NiPd (R-3m) by SevenNet-l3i5 (machine-learned potential) -> ΔE_f 0.1 eV/atom
Al3As7Ga4 (R3m) by PET-OMat-S (machine-learned potential) -> Debye temperature from elastic wave velocities 341.9 K
BiSb3Se2Te4, sheet, uniaxial ΔL/L_0 = +1.6% along the in-plane direction orthogonal to a shortest lattice vector by HSE06 -> electron affinity (EA) 4.3 eV
titanium (Im-3m) by AM05 -> average DOS within approximately ±0.2 eV of the Fermi level 2.205 states/eV per atom, mean Fermi velocity ⟨v_F⟩ 3.093 10⁵ m/s
SnGeSi2O8 (C2), +0.8% uniaxial strain along [100] by PBEsol -> average electron effective mass 0.61 m_e
AlB2InN4 (Pm), +1% (010) biaxial strain by r2SCAN -> E_strain 2.738 meV per atom, average in-plane stress (σ_xx + σ_yy)/2 (tensile > 0) 4.554 GPa
F6LuY (P2/m) by PBEsol -> bulk modulus B 88 GPa
vanadium-gallium (Cmmm) by r2SCAN -> ΔE_f -0.1 eV/atom
GaN3ScY (Imm2), at 15 GPa by PBEsol -> length of lattice vector a 3.130 Å, b lattice parameter 4.546 Å, c-axis lattice parameter 9.284 Å, density 6.175 g/cm^3, mean NN distance 2.150 Å, smallest first-neighbour distance of scandium 2.137 Å
FeNiPd (Imm2) by BLYP -> total magnetic moment per atom 1.3 μB/atom
calcium titanate (R3m) by GW (G0W0@PBE) -> calculated smallest valence-to-conduction band gap at the same k-point 4.744 eV; vs measured: CaTiO3 (orthorhombic perovskite, Pnma): smallest direct gap 3.5 eV (Gamma-Gamma, approximate)
SrLaAlO4 (I4mm) by r2SCAN (remark: without LO-TO splitting) -> top zone-centre optical mode 666 cm-1
C2InNb (P6_3mc) by PBE -> calculated E_gap 0.4 eV
B2 CuZr by LDA -> V/N 16 Å³ per atom
IO2SbTh2 (P4mm), in the unit cell of Th2AsO2I by r2SCAN -> arithmetic mean of the Voigt and Reuss shear moduli 32.86 GPa, modulus of elasticity (Hill average) 75.16 GPa, single-crystal elastic constant C11 161.5 GPa, single-crystal elastic constant C12 33.70 GPa, single-crystal elastic constant C13 26.94 GPa, single-crystal elastic constant C33 15.44 GPa
CdMg2Se4Zn (P4mm) by RPBE -> lowest zone-centre optic mode frequency (negative when imaginary) -72.02 cm-1
FeCoB (Amm2) by WC -> total magnetic moment per atom 0.9 μB/atom
Ga6KNa3 (I4mm) by PBEsol (remark: doubtful: the k-mesh, or the interpolation on it, may be too coarse) -> average DOS within approximately ±0.2 eV of the Fermi level 0.070 states/eV per atom
MgZrF6 (Fm-3m) by RPBE -> V/N 17 Å³ per atom
greenockite (cadmium sulfide) by revTPSS -> ΔE_f -0.6 eV/atom; vs measured: formation enthalpy -149.4 kJ/mol (hexagonal, 298 K)
La3N3O4Ti2 (I-4m2) by PBEsol -> length of lattice vector a 3.902 Å, c-axis lattice parameter 20.51 Å, density 6.577 g/cm^3, mean NN distance 2.130 Å, smallest first-neighbour distance of nitrogen 1.917 Å, maximum first-shell bond length around nitrogen 1.955 Å
MnP-type nickel monosilicide, -3% (001) biaxial strain by PBE -> calculated E_gap 0.0 eV; vs measured: unstrained NiSi (Pnma): band gap 0 eV (metallic, no gap)
rock-salt cesium fluoride, +3% (001) biaxial strain by PET-MAD-S 1.6 (machine-learned potential) -> V/N 29 Å³ per atom; vs measured: unstrained CsF (Fm-3m): volume 27.11 Å³/atom (diffraction)
AlInO6Zn3 (R3m), -3.6% strain along [1-100], no Poisson relaxation by PBEsol -> mean NN distance 1.931 Å, smallest first-neighbour distance of oxygen 1.838 Å, maximum first-shell bond length around oxygen 2.164 Å
PbCl2-type barium iodide, +3% (001) biaxial strain by PBE -> maximum first-shell bond length around iodine 3.716 Å, lattice strain Δd/d_0 of the (001) planes -2.255 %
AlAsBN (Pmm2) by PBE+D3(BJ) -> average DOS within approximately ±0.2 eV of the Fermi level 0.203 states/eV per atom
CdSSeSn (R3m) by PBEsol -> bulk modulus B 66 GPa
GeS (R3m) by PBEsol -> calculated E_gap 0.2 eV; vs measured: GeS (phase not stated): band gap 1.65 eV (direct)
NiAs-type barium oxide, -1% (0001) biaxial strain by rigid-ion Morse (force field) -> E_strain 1.363 meV per atom, average in-plane stress (σ_xx + σ_yy)/2 (tensile > 0) -1.060 GPa
KBiTe2 (R-3m) by PBE (remark: doubtful) -> total (electronic + ionic) dielectric constant 33
Ga5InTe6, sheet by PBEsol+D3(BJ) -> average electron effective mass 0.32 m_e
K3Li4NaS4 (P-43m) by PET-OMAD-S+D3(BJ) (machine-learned potential) -> V/N 23 Å³ per atom